In experiments on ZnSnAs2 (I-42d), the volume is 25.04 Å³/atom (diffraction). chalcopyrite zinc tin arsenide was studied in revPBE+D3, where its average volume per atom equals 24.8 Å³ per atom.
In experiments on K2CuIn3Se6 (C2/c), the volume is 28.88 Å³/atom (293 K, diffraction). Within HSEsol, K2CuIn3Se6 (C2/c, No. 15) is found to have an average volume per atom of 28.8 Å³ per atom.